Compound; Symmetry; Case; observed; Functional; Remark; Result
PdAuIn2; P-3m1; (10-10) surface, 14.5 Å film; -; GGA-PBEsol; -; N(E) within ~0.2 eV of EF 0.381 states/eV per atom
Cu₂YbLiP₂(101̄0); P3̄m1, #164; 13.6 Å thin film; -; HSE; -; N(E) within ~0.2 eV of EF 0.344 states/eV per atom
Ga₂CuPt₄La(112̄0); R3̄m, #166; 10.6 Å thin film; -; HSE; -; N(E) within ~0.2 eV of EF 0.329 states/eV per atom
Sn₄In₂PdSr₂; I4/mmm, #139; -; -; HSE; -; N(E) within ~0.2 eV of EF 0.468 states/eV per atom
ScY₂Mg(110); P4/mmm, #123; 12.4 Å thin film; -; r²SCAN; -; N(E) within ~0.2 eV of EF 1.545 states/eV per atom
GaZnSr(100); Imm2, #44; 4.6 Å thin film; -; HSE; -; N(E) within ~0.2 eV of EF 0.547 states/eV per atom
ZnPd₂Mg(110); P4/mmm, #123; 6.2 Å thin film; -; vdW-DF3-opt1; doubtful; N(E) within ~0.2 eV of EF 0.387 states/eV per atom
Al₂Cu₃Au₂(001); C2/m, #12; 12.6 Å thin film; -; r²SCAN; -; N(E) within ~0.2 eV of EF 0.360 states/eV per atom
Zr₂C(101̄1); R3̄m, #166; 11.3 Å thin film; -; r²SCAN; -; N(E) within ~0.2 eV of EF 0.598 states/eV per atom
YGeBi; Cmcm, #63; -; -; HISS; -; N(E) within ~0.2 eV of EF 0.279 states/eV per atom
WZrPdSe₆; Cm, #8; atomically thin sheet, layer count 2; -; HSEsol; -; N(E) within ~0.2 eV of EF 0.171 states/eV per atom
CaMgPd; Pnma; (100) surface, 14.5 Å film; -; GGA-PBEsol; -; N(E) within ~0.2 eV of EF 0.409 states/eV per atom
In5Ge; -; (010) film, about 8 Å thick, with Sn for the outermost In; -; GGA-PBEsol; doubtful; N(E) within ~0.2 eV of EF 0.538 states/eV per atom
TiTaGe; I4/mmm; (001) surface, 21.2 Å film; -; r²SCAN; -; N(E) within ~0.2 eV of EF 0.604 states/eV per atom
AgPd₆Fe₂; C2/m, #12; -; -; HSE12s; -; "N(E) within ~0.2 eV of EF 0.255 states/eV per atom; electron spin polarization in an energy window around EF -19.47 %; highest spin moment of any atom 3.658 Bohr magnetons"
Ti10Sn7; P-31m; (10-10) surface, 14.1 Å film; -; HISS; -; N(E) within ~0.2 eV of EF 0.600 states/eV per atom
RuTa₅(010); Cmmm, #65; 6.8 Å thin film; -; WC; -; N(E) within ~0.2 eV of EF 1.069 states/eV per atom
SnTaS₄; C2/m, #12; atomically thin sheet, layer count 5; -; rev-vdW-DF2; -; N(E) within ~0.2 eV of EF 0.392 states/eV per atom
Ni₂ScB₂C(100); I4/mmm, #139; 6.7 Å thin film; -; GGA-PBEsol; -; N(E) within ~0.2 eV of EF 0.568 states/eV per atom
Mn₃Ge; P6₃/mmc, #194; -; ordered moment 2.2 μB (hexagonal, breathing kagome, for Mn, 10 K, polarized neutron diffraction); HSE; -; "N(E) within ~0.2 eV of EF 0.348 states/eV per atom; electron spin polarization in an energy window around EF -7.21 %; highest spin moment of any atom 3.360 Bohr magnetons"
Au₂SmSi₂(100); I4/mmm, #139; 4.3 Å thin film; -; HSE12s; -; "N(E) within ~0.2 eV of EF 0.473 states/eV per atom; electron spin polarization in an energy window around EF -12.29 %; highest spin moment of any atom 5.970 Bohr magnetons"
Zn₅MnHf₆(001); Immm, #71; 6.8 Å thin film; -; HSE; -; N(E) within ~0.2 eV of EF 0.839 states/eV per atom
ZrTiSi; P4/nmm; (100) surface, 9.4 Å film; -; DFT-LDA; -; N(E) within ~0.2 eV of EF 1.207 states/eV per atom
TiTaSi₂; R3̄m, #166; -; -; GGA-PBEsol; -; "N(E) within ~0.2 eV of EF 0.603 states/eV per atom; average Fermi velocity 4.054 10⁵ m/s"